NaZnMoO4(OH) (Pnma): calculated and measured properties

Density. Calculations give 4.06 g/cm³ with r²SCAN+rVV10 and 3.99 g/cm³ with r2SCAN meta-GGA. In the lab it is 3.965 g/cm³ (single crystal, calculated from lattice parameters, X-ray).

Volume. Calculations give 12.28 Å³/atom with r2SCAN meta-GGA and 12.06 Å³/atom with r²SCAN+rVV10. In the lab it is 12.46 Å³/atom (diffraction).